NbPtCu4 (#216), biaxial ε∥ = +0.8%, (110) plane by MACE-MPA-0 (machine-learned potential) -> volume per atom 13 Å³ per atom
Heusler MnCo2Sn, ε_[110] = -3%, uniaxial by SevenNet-l3i5 (machine-learned potential) -> volume per atom 13 Å³ per atom [measured: unstrained MnCo2Sn (Fm-3m): volume = 13.57 Å³/atom (diffraction)]
Pb2CdSn2S5 (#166), biaxial ε∥ = -1.5%, (0001) plane by PBEsol -> volume per atom 23 Å³ per atom
Hf6VMoSi4 (#12) by MACE-MPA-0 (machine-learned potential) (remark: doubtful: it relaxed to a cell whose proportions differ from the given one's by over 8%) -> volume per atom 17 Å³ per atom
ordered Sc0.2In0.8N (#87) by PBEsol -> volume per atom 12 Å³ per atom
Sc4As3S (Cmmm) by HSE06 -> volume per atom 20 Å³ per atom
CsKAu2F8 (Imm2) by r2SCAN -> volume per atom 18 Å³ per atom
Hg2Cd2SeTe3 (#42) by LDA -> volume per atom 32 Å³ per atom